Simulation summary

In3AlAs3Sb (space group Amm2, orthorhombic) | PBE | mean atomic volume 29 A^3/atom
ordered HfSe1.5S0.5 (space group Cm, monoclinic) | LDA | mean atomic volume 23 A^3/atom
Ba3Al2Si2 (space group Immm, orthorhombic) | MACE-MPA-0 (machine-learned potential) | mean atomic volume 31 A^3/atom; vs experiment: volume 29.86 Å³/atom (diffraction)
HfSn3O8 (space group C2/m, monoclinic) | PBE | mean atomic volume 13 A^3/atom
Si5C (space group I-4m2) | PET-OMAD-S (machine-learned potential) | mean atomic volume 16 A^3/atom
HgZn7SeS7 (space group Pm, monoclinic) | Stillinger-Weber (force field) | mean atomic volume 21 A^3/atom
La2Pt3AuSn4 (space group Amm2, orthorhombic) | PBEsol | mean atomic volume 23 A^3/atom
In2GaAs3 (space group Cm, monoclinic) | MACE-MPA-0 (machine-learned potential) | mean atomic volume 28 A^3/atom
Sn2TeSe (space group P4/mmm) | r2SCAN | mean atomic volume 30 A^3/atom
PtNi2 (space group P2_1/m, monoclinic) | PBE | mean atomic volume 13 A^3/atom
CsO3Cl (space group Pmn21) | MACE-MPA-0 (machine-learned potential) (remark: doubtful: it relaxed to a cell whose proportions differ from the given one's by over 8%) | mean atomic volume 23 A^3/atom; vs experiment: CsO3Cl (R3m): volume 19.67 Å³/atom (298 K, diffraction)
In4GaPAs4 (space group Imm2, orthorhombic) | PBEsol | mean atomic volume 26 A^3/atom
zinc-blende HgTe | PBEsol (remark: doubtful) | mean atomic volume 35 A^3/atom; vs experiment: volume 33.85 Å³/atom (diffraction)
SnSi5 (space group I-4m2, tetragonal) | PBEsol | mean atomic volume 22 A^3/atom
TiMoCu2 (space group Pmn2_1, orthorhombic) | PBE | mean atomic volume 14 A^3/atom
ZrTaNbN3 (space group Cm, monoclinic) | MACE-MPA-0 (machine-learned potential) | mean atomic volume 11 A^3/atom
W2CrMoO12 (space group Pmm2) | WC | mean atomic volume 14 A^3/atom
SnPbSe2 (space group P4/mmm) | PET-OMAD-S (machine-learned potential) | mean atomic volume 27 A^3/atom
Cu2ZnTiSe4 (space group C2, monoclinic) | PBE | mean atomic volume 23 A^3/atom
MgAgAs-type LuAuSn | PBE | mean atomic volume 25 A^3/atom; vs experiment: volume 23.58 Å³/atom (diffraction)
TaNb3V2C6 (space group C2/m, monoclinic) | r2SCAN | mean atomic volume 11 A^3/atom
TiO2 (space group Pnma) | MACE-MPA-0+D3(BJ) (machine-learned potential) (remark: doubtful) | mean atomic volume 17 A^3/atom; vs experiment: TiO2 (P42/mnm): volume 10.40 Å³/atom (diffraction)
ordered PtGe0.5Si0.5 (space group Pmc2_1, orthorhombic) | MACE-MPA-0 (machine-learned potential) | mean atomic volume 16 A^3/atom
FeCoB2 (space group Pmc2_1, orthorhombic) | PET-OMat-S (machine-learned potential) | mean atomic volume 8 A^3/atom
wurtzite GaN (space group P63mc) | PBE | mean atomic volume 12 A^3/atom; vs experiment: volume 11.52 Å³/atom (diffraction)
NbSiC2 (space group R3m) | PBEsol | mean atomic volume 12 A^3/atom
SnPbC2Si12 (space group R3m, rhombohedral) | SevenNet-l3i5 (machine-learned potential) | mean atomic volume 19 A^3/atom
NiCu5 (space group C2/m, monoclinic) | MEAM (force field) | mean atomic volume 12 A^3/atom
CdSnAs2 (space group R-3m) | LDA | mean atomic volume 22 A^3/atom
ZrTa2C3 (space group P-3m1, trigonal) | PET-MAD-S 1.6 (machine-learned potential) | mean atomic volume 12 A^3/atom
VSnSe4 (space group P2/m, monoclinic) | PBE+D3(BJ) | mean atomic volume 22 A^3/atom
SnPbZrTiO6 (space group Pmm2) | PBEsol | mean atomic volume 14 A^3/atom